Computed values

| Compound | Symmetry | System | Theory | Remark | Result | experiment |
|---|---|---|---|---|---|---|
| TlGaSSe | P3m1 | two-dimensional crystal, 2 ML | HSE06@PBE | - | calculated band gap 0.74 eV | - |
| InGaZnO4 | R3m | F replacing O (F_O) (next to 1 Ga and 3 Zn), 1 out of 16 | PBEsol | doubtful: it includes the strain energy of another functional's geometry | substitution energy -0.01 eV | - |
| TiTaW2 | Pmmm | Sc substituting for Ta, 1 in 8 | PBEsol | - | density of states within about 0.4 eV of the Fermi level 1.070 states/eV per atom | - |
| ordered W0.5Mo0.5InAs(100) surface | C2/m | 4.7-Å-thick slab | PBE | - | work function 4.04 eV | - |
| AlSb(110) surface | F-43m | 4.4-Å-thick slab | PBE | - | mean distance to the nearest neighbour 2.642 Å; distance between the film's outermost nuclei 2.767 Å; shortest distance between two atoms 2.642 Å | - |
| 3C-SiC | F-43m | (110) surface, 7.7 Å film, hydrogen-capped | PBE | - | electron affinity 3.04 eV | - |
| MgSiN2(11-20) surface | P3m1 | 9.3-Å-thick slab | SevenNet-0 (machine-learned potential) | - | surface energy 0.88 J/m2 | - |
| TiMoC | I-4m2 | - | SevenNet-0 (machine-learned potential) | without LO-TO splitting | top optical phonon 750 cm-1 | - |
| In3P2Sb(100) surface | I-4m2 | 6.5-Å-thick slab | LDA | - | ionization energy 4.90 eV | - |
| In4Sb3As | P-43m | - | PET-OMat-S+D3(BJ) (machine-learned potential) | - | energy of formation -0.05 eV/atom | - |
| LiScS2(11-20) surface | P-6m2 | 13.0-Å-thick slab | PBEsol | - | ionization energy 5.06 eV | - |
| In2PAs | C222 | S substituting for As, under +1% of biaxial strain in the (110) plane ({100} on the underlying cubic axes), 1 in 8 | PBE+D3 | doubtful | substitution energy -0.52 eV | - |
| HfSnS4 | Imma | Al replacing Sn (Al_Sn), 1 out of 4 | PBEsol | - | substitution energy -0.82 eV | - |
| rocksalt ZrC | - | neutral vacant Zr site (Va_Zr), periodic cell with 32 atoms | PBEsol | - | density of states within about 0.4 eV of the Fermi level 0.269 states/eV per atom | - |
| Hf2Zr2AuCu | C2/m | - | PBEsol | - | volume 19.4 Å³/atom | - |
| LiCrPBr(11-20) surface | P3m1 | 5.3-Å-thick slab | PBEsol | - | mean distance to the nearest neighbour 2.348 Å; distance between the film's outermost nuclei 4.649 Å; shortest distance between two atoms 2.203 Å | - |
| VCoAg(100) surface | Imm2 | 7.4-Å-thick slab | PW91 | doubtful | work function 4.14 eV | - |
| MoWS4 | P-6m2 | neutral S vacancy (next to 3 W), under -1% of biaxial strain in the (0001) plane, 24-atom cell | rev-vdW-DF2 | - | mean outward shift of the defect site's first shell of neighbours -0.046 Å; largest shift of a host atom 0.055 Å | - |
| TiPtSi2(100) surface | Pmn2_1 | 6.0-Å-thick slab | LDA | doubtful: it includes the strain energy of another functional's geometry | surface energy 1.55 J/m2 | - |
| wurtzite AgBr | - | - | PBE+D4 | - | calculated widest gap near the Fermi level 1.111 eV; calculated gap between filled and empty levels 1.111 eV | AgBr (Fm-3m): band gap 2.8 eV |
| hcp Ni | P6_3/mmc | - | SevenNet-0 (machine-learned potential) | - | volume 10.8 Å³/atom | Ni (Fm-3m): volume 10.94 Å³/atom (293 K, diffraction) |
| ordered Ti0.5Zr0.5N | P4/mmm | neutral O interstitial (O_i), periodic cell with 32 atoms | r2SCAN | - | density of states within about 0.4 eV of the Fermi level 0.397 states/eV per atom | - |
| beta-Si3N4 | - | - | PBE | - | calculated widest gap near the Fermi level 4.254 eV; calculated gap between filled and empty levels 4.254 eV | Si3N4 (amorphous): band gap 5.0 eV (298 K) |
| Mg3Ni20B6 | Fm-3m | neutral Mg on the Ni site (Mg_Ni) (3-fold site), periodic cell with 29 atoms | r2SCAN | - | density of states within about 0.4 eV of the Fermi level 0.607 states/eV per atom | - |